Crystal	Space group	Case	Theory	Remark	Calculated band gap [eV]	lab value
FeAl	Cmcm	-	hybrid DFT (HSE06)	-	0.0	FeAl (Pm-3m): band gap 0 eV (metallic, no gap)
TlCdSbCl6	P312	-	GW (G0W0@PBEsol)	-	4.5	-
CrSnS2	R-3m	-	HSE12s	not the ground state	0.0	-
Zn2PbO4	Cmmm	on the lattice of Zn2SnO4	TPSS	-	0.0	-